Calculated properties

## Cu3NbTe2S2 (Cmm2)
DFT-r2SCAN results
hole mass (harmonic mean over directions): 0.466 m_e

## WMoS4 (R3m), under uniaxial strain of +1% in the [11-20] direction
GFN1-xTB (tight binding) results
remark: doubtful: it relaxed to a cell whose proportions differ from the given one's by over 8%
hole mass (harmonic mean over directions): 0.647 m_e
energy relative to the unstrained cell: 0.850 meV/atom
uniaxial stress, positive in tension: 1.584 GPa

## SnSi2O6 (C2)
SevenNet-l3i5 (machine-learned potential) results
volume: 14.8 Å³ per atom

## V2PdNiSi2 (R3m)
PET-OMat-S (machine-learned potential) results
lowest optical phonon at the zone centre (negative if imaginary): 53.31 cm⁻¹

## ZrSnS4, sheet, biaxial strain ε∥ = -1%
DFT-PBEsol results
remark: doubtful: the gap is so narrow that the bands may be crossed or inverted
calculated band gap: 0.08 eV

## Mo2Ga5 (P4/mbm)
SevenNet-0 (machine-learned potential) results
volume: 16.6 Å³ per atom

## In2PSb (P-4m2)
PET-OMAD-S (machine-learned potential) results
shear modulus (Hill average): 22.99 GPa
Young's modulus (Hill average): 60.00 GPa
elastic constant C11: 90.10 GPa
elastic constant C12: 23.12 GPa
elastic constant C13: 40.52 GPa
elastic constant C33: 72.13 GPa

## cerium(III) vanadium(III) oxide (Pm-3m)
TPSS results
density of states within about 0.2 eV of the Fermi level: 1.582 states/eV per atom
spin polarisation near the Fermi level: 90.56 %

## face-centered cubic gold, under uniaxial strain of +0.8% in the [001] direction
DFT-PBEsol results
calculated band gap: 0.00 eV
measured: unstrained Au (Fm-3m): band gap = 0 eV (a metal, no gap)

## BaCu2PBr (I4mm), +2% biaxial strain in the (001) plane
DFT-PBE results
lattice constant a: 4.229 Å
lattice constant c: 14.35 Å
density: 4.856 g/cm³
mean distance to the nearest neighbour: 2.725 Å
shortest distance from P to its first shell of neighbours: 2.243 Å
longest distance from P to its first shell of neighbours: 2.243 Å

## L12 Ni3Ge, under 4 GPa pressure
AM05 results
remark: doubtful
density of states within about 0.2 eV of the Fermi level: 0.478 states/eV per atom

## kesterite CZTS
RPBE results
volume: 21.7 Å³ per atom
measured: volume = 20.02 Å³/atom (293 K, diffraction)

## 2H-gallium antimonide, biaxial ε∥ = +1%, (10-10) plane
DFT-PBEsol results
lowest optical phonon at the zone centre (negative if imaginary): 40.08 cm⁻¹

## Ga2NAs (P3m1), on the lattice of Ga2NP
SCAN results
density of states within about 0.2 eV of the Fermi level: 0.100 states/eV per atom

## CaTaO3 (Pm-3m)
MACE-MPA-0 (machine-learned potential) results
bulk modulus: 194 GPa

## InGaS2, sheet, ΔL/L0 = +3% along the in-plane direction orthogonal to a shortest lattice vector, other dimensions clamped
DFT-PBEsol results
mean distance to the nearest neighbour: 2.438 Å
height between the outermost atoms: 4.854 Å
shortest distance from S to its first shell of neighbours: 2.381 Å
longest distance from S to its first shell of neighbours: 2.503 Å